Computed values

thallium vanadium sulfide (Tl₃VS₄) in I4̄3m, no. 217 by r2SCAN meta-GGA -> V/N 27.3 Å^3/atom; vs lab value: volume 26.41 Å³/atom (diffraction)
Ca1 Pd4 Te2 in P4₂/mnm, no. 136, compare: mixture by RPBE against the same mixture relaxed again -> energy above the competing-phase mixture (RPBE) 20 meV per atom
As1 Rh1 Sb1 in P2₁/c, no. 14 by G0W0@r2SCAN (with r2SCAN's spin-orbit coupling added) -> calculated spin-orbit-corrected G0W0 minimum direct gap 0.82 eV, calculated energy of the minimum direct gap above Eg in G₀W₀ with SO coupling 0.08 eV
sodium cyanate (NaOCN) in R3m, no. 160, (011̄2) face by r2SCAN+rVV10 -> surface energy per unit area 0.28 J/m²
Au3 Ba1 Cd2 in Pnma, no. 62, (301) face by r2SCAN meta-GGA -> work function 3.27 eV
Sr4Cd3Si5 in P-6m2 by r2SCAN meta-GGA -> theoretical density 4.41 g/cm3, formation energy ΔEcp relative to the most competing phases 53 meV per atom, energy of cohesion 3.20 eV atom⁻¹, DOS at the Fermi level 0.23 per eV per atom
Cs2K2OI2 in I4/mmm by r2SCAN meta-GGA -> total magnetic moment per atom 0.00 Bohr magnetons per atom
Au1 Rh2 Th1 in P4/mmm, no. 123 by r2SCAN meta-GGA -> V/N 18.3 Å^3/atom
Pd5 Sc1 Te1 in P4/mmm, no. 123 by r2SCAN meta-GGA -> total magnetic moment per atom 0.00 Bohr magnetons per atom
Hf6 N1 Sc1 in C2/c, no. 15 by r2SCAN meta-GGA -> V/N 20.1 Å^3/atom
Cd1 Cu2 Se1 Sn1 Te3 in Cm, no. 8 by r2SCAN+rVV10 -> V/N 28.3 Å^3/atom
two-layer pseudowollastonite (monocalcium silicate) in C2/c, no. 15 by r2SCAN, on the structure from r2SCANh -> r2SCAN electronic dielectric constant ε∞ 2.71
Ag1 As2 Ga3 Te2 in P4̄m2, no. 115, (114) face by r2SCAN+rVV10 -> surface energy per unit area 0.55 J/m²
Os1 Zr3 in I4̄2m, no. 121 by r2SCAN meta-GGA -> E_f -0.30 eV atom⁻¹
Mo4 Ta1 in I4/mmm, no. 139, (114) face by r2SCAN meta-GGA -> surface energy per unit area 3.31 J/m²
Ag1 Cu5 in P4/mmm, no. 123 by r2SCAN meta-GGA -> total magnetic moment per atom 0.00 Bohr magnetons per atom
Cu1 Nb1 O3 in R3̄, no. 148 by r2SCAN meta-GGA -> theoretical density 5.97 g/cm3, formation energy ΔEcp relative to the most competing phases 106 meV per atom, energy of cohesion 5.84 eV atom⁻¹
VPt3 in Pm-3m, (111) surface by r2SCAN meta-GGA -> work function 5.15 eV
Nb2O3 in C2/c, (100) surface by r2SCAN meta-GGA -> work function 4.10 eV
Ag4 Pt3 in R3̄m, no. 166 by r2SCAN meta-GGA -> V/N 16.1 Å^3/atom
B2 YIn in Pm-3m by r2SCAN meta-GGA -> theoretical density 6.39 g/cm3, formation energy ΔEcp relative to the most competing phases 17 meV per atom, energy of cohesion 3.86 eV atom⁻¹, DOS at the Fermi level 0.46 per eV per atom
titanium carbosilicide MAX phase by r2SCAN meta-GGA -> theoretical density 4.51 g/cm3, formation energy ΔEcp relative to the most competing phases -9 meV per atom, energy of cohesion 6.59 eV atom⁻¹, DOS at the Fermi level 0.36 per eV per atom; vs lab value: density 4.52 g/cm³ (theoretical (X-ray) density)
Ga2 Ge1 Se1 in I4̄2d, no. 122 by evGW0 -> calculated band gap Eg 1.41 eV
Nd2RuAl3 in P63/mmc by r2SCAN+rVV10 -> median-to-maximum ratio of the plasma frequencies along the three principal axes 1, planar-surface αs 44 %, luminous transmittance in daylight (10 nm film) 22 %, quasi-static Q_LSPR (−ε1/ε2) at 633 nm 0.00, R at 633 nm 54 %, variation of reflectance R with polarisation at 633 nm 3 points